Compound; Symmetry; System; measured; Functional; Remark; Cell volume per atom [Å3/atom]
W4Pd; No. 69; -; -; PET-OMat-S (machine-learned potential); -; 15.9
MgCdInBi; No. 47; -0.8% uniaxial strain parallel to [001]; -; MACE-MPA-0 (machine-learned potential); doubtful: it relaxed to a cell whose proportions differ from the given one's by over 8%; 26.1
MnSe; I-4m2; -; MnSe (P63mc): volume = 24.70 Å³/atom (diffraction); LAK; -; 26.2
ZrCu5P; P4/mmm; -; -; r²SCAN+SOC; -; 14.3
BeHg4SSe4; No. 160; -; -; HSE06; -; 26.2
IrCu3Al2; No. 65; -; -; GGA-PBEsol; -; 12.8
Hg4Se2STe; No. 6; -; -; PET-OMat-S (machine-learned potential); -; 31.3
SOCl2; No. 11; at a pressure of 4 GPa; -; MACE-MPA-0+D3(BJ) (machine-learned potential); -; 19.7
CH5NO2; No. 7; -; -; PET-MAD-S 1.6+D3(BJ) (machine-learned potential); -; 8.5
MgHf2Au3; P4/mmm; -; -; mBEEF; -; 18.1
CuGaSe2; No. 6; at a pressure of 0.5 GPa; CuGaSe2 (I-42d) at ambient pressure: volume = 21.76 Å³/atom (293 K, diffraction); r²SCAN+D3(BJ); -; 20.8
VMo3; No. 225; -; -; rSCAN; -; 15.0
Mg2SeTe; No. 122; -; -; r²SCAN; -; 29.8
Mn2GaSi; No. 65; -; -; MACE-MPA-0 (machine-learned potential); -; 12.5
NbSiP; No. 129; -; -; HSE06; -; 14.9
Rb2AgF5; No. 123; -; -; HSE06; -; 20.8